DFT results

Ag2InSb (space group No. 139), under 4 GPa
functional: DFT-r2SCAN
volume: 20.6 Å³ per atom

AgAuCuSn (space group No. 156)
functional: PET-MAD-S 1.6 (machine-learned potential)
bulk modulus: 97 GPa

GeSnSi4N8 (space group P1), -1.2% uniaxial strain along [100]
functional: SevenNet-l3i5 (machine-learned potential)
energy relative to the unstrained cell: 1.769 meV/atom
uniaxial stress, positive in tension: -4.297 GPa

RuCu2 (space group Fm-3m)
functional: DFT-PBEsol
lattice constant a: 5.651 Å
density: 8.398 g/cm³
mean distance to the nearest neighbour: 2.447 Å

Ni4SiGe3 (space group Pm), +2% biaxial strain in the (010) plane
functional: MACE-MPA-0 (machine-learned potential)
energy relative to the unstrained cell: 3.660 meV/atom
mean in-plane stress, positive in tension: 2.208 GPa

PdNiSi (space group No. 38)
functional: DFT-PBEsol
lattice constant a: 3.191 Å
lattice constant b: 11.21 Å
lattice constant c: 6.299 Å
density: 8.543 g/cm³
mean distance to the nearest neighbour: 2.339 Å

Ta (space group Im-3m), +1% biaxial strain in the (001) plane
functional: RPBE
calculated band gap: 0.00 eV
experiment: unstrained Ta (Im-3m): band gap = 0 eV (a metal, no gap)

Ba3HfTi2O9 (space group No. 25), (100) in-plane biaxial strain of +1.2%
functional: DFT-r2SCAN
remark: doubtful
hole mass (harmonic mean over directions): 1.360 m_e